Calculated properties

We ran PET-OMat-S (machine-learned potential) on CaNi2Pd2Ga6 (Amm2) and found that its atomic volume is 16.3 Å³ per atom.
When Co6TiSi5 (Cmmm, #65) (at 6 gigapascals) is calculated with r2SCAN+rVV10, the net spin moment is 0.50 μB/atom.
When Mn4FePtNi4 (P4mm) (+0.8% biaxial strain in the (001) plane) is calculated with PBEsol, the unit cell dimension a is 2.917 Å, the c lattice constant is 14.20 Å, the crystal density is 9.700 g/cm^3, the average nearest-neighbor distance ⟨d_NN⟩ is 2.477 Å, the smallest first-neighbour distance of platinum is 2.556 Å and the longest Pt–neighbour distance in the first coordination sphere is 2.986 Å.
When Al2Rh3Fe (P4/mmm, #123) is calculated with PET-OMat-S (machine-learned potential), the C44 is 111.4 GPa, the Poisson's ratio (Hill) is 0.292, the polycrystalline longitudinal sound velocity is 5.972 km/s, the S-wave velocity of the polycrystalline material is 3.237 km/s and the Debye temperature derived from elastic moduli is 451.3 K.
We ran OFR2 on RbCrS2O8 (P-3) (on the lattice of KCrS2O8) (remark: doubtful) and found that its directional harmonic mean hole mass ⟨1/m_h*⟩⁻¹ is 8.298 m₀.
We ran PET-OMat-S (machine-learned potential) on Cd4MgS2Se3 (R3m, #160) and found that its polycrystalline shear modulus in the Voigt-Reuss-Hill approximation is 16.22 GPa, its VRH-averaged elastic modulus E is 43.70 GPa, its C11 is 73.83 GPa, its C12 is 36.67 GPa, its C13 is 32.26 GPa and its C33 is 79.34 GPa.
We ran PET-OMat-S (machine-learned potential) on Lu2GeSe (R-3m, #166) (remark: without LO-TO splitting) and found that its maximum zone-center phonon frequency (no LO-TO splitting) is 195 cm^-1.
We ran PBEsol on Cu2SO3 (P21/c, #14) and found that its atomic volume is 11.2 Å³ per atom.
When BiSF (P63mc, #186) is calculated with HSE06+D3(BJ), the calculated direct band gap is 2.636 eV and the directional harmonic mean hole mass ⟨1/m_h*⟩⁻¹ is 0.647 m₀.
As measured, Cu (Fm-3m) has a volume of 11.81 Å³/atom (diffraction). When hcp Cu (P63/mmc, #194) is calculated with HSE06, the atomic volume is 12.0 Å³ per atom.
We ran PET-OMat-S (machine-learned potential) on Au2SrSe2 (C2/c, #15) (remark: doubtful) and found that its ΔE_f is -0.76 eV per atom.
We ran PBEsol on SnK2SeTe (P21/m, #11) and found that its atomic volume is 38.0 Å³ per atom.
We ran r2SCAN on Ga4AlN2As3 (R3m) and found that its ΔE_f is -0.31 eV per atom.
When YPtP (P-6m2) is calculated with r2SCAN, the ΔE_f is -1.53 eV per atom.
We ran OFR2 on CdNi5P (P4/mmm, #123) (using the Ni5InP cell parameters) and found that its near-Fermi-level density of states (DOS, window half-width ≈ 0.2 eV) is 0.904 states/eV per atom.
When YMnPtP2 (I-4m2) is calculated with MACE-MPA-0 (machine-learned potential), the softest optical mode frequency at q = 0 (negative if unstable) is 80.94 cm^-1.
When KHF2 (I4/mcm) is measured, the bulk modulus is 25.1 GPa (powder). We ran r2SCAN on KHF2 (R-3m, #166) and found that its B_0 is 26 GPa.
We ran LDA on V2Mo2C3 (R3m, #160) (at 16 gigapascals) and found that its calculated VBM–CBM gap is 0.00 eV.
When Al2Sc2YN5 (C2/m, #12) (-1% (001) biaxial strain) is calculated with PBEsol, the atomic volume is 10.6 Å³ per atom.
Experimentally, unstrained TiNiO3 (R-3) has a saturation moment per atom of 0.446 μB (in a saturating field, 1.5 K, pulsed-field magnetisation). When ilmenite TiNiO3 (R-3, #148) (+2% uniaxial deformation along [0001], cell otherwise fixed) is calculated with PBEsol, the net spin moment is 0.40 μB/atom.
When Sr2Ti2Sb2OF2 (I4/mmm) (+2% biaxial strain in the (001) plane, other dimensions held) is calculated with PBEsol, the near-Fermi-level density of states (DOS, window half-width ≈ 0.2 eV) is 0.425 states/eV per atom, the strain-induced change in total energy is 9.492 meV/atom and the average in-plane stress (σ_xx + σ_yy)/2 (tensile > 0) is 3.987 GPa.
In the lab, unstrained SrV10O15 (Cmce) shows a volume of 10.29 Å³/atom (diffraction). When SrV10O15 (Cmce) (+3% uniaxial strain along [010]) is calculated with GAM (remark: doubtful), the atomic volume is 11.3 Å³ per atom.
Experiment gives Zr3O (P6322) a = 5.617, c = 5.185 Å (powder, doped, neutron diffraction). When Zr3O (P6322, #182) (at 5 gigapascals) is calculated with r2SCAN, the unit cell dimension a is 5.589 Å, the c lattice constant is 5.141 Å, the crystal density is 6.918 g/cm^3, the average nearest-neighbor distance ⟨d_NN⟩ is 2.252 Å, the smallest first-neighbour distance of zirconium is 2.252 Å and the longest Zr–neighbour distance in the first coordination sphere is 2.252 Å.
We ran MS2 on CuCoAgTi (Pmmm, #47) and found that its calculated VBM–CBM gap is 0.00 eV.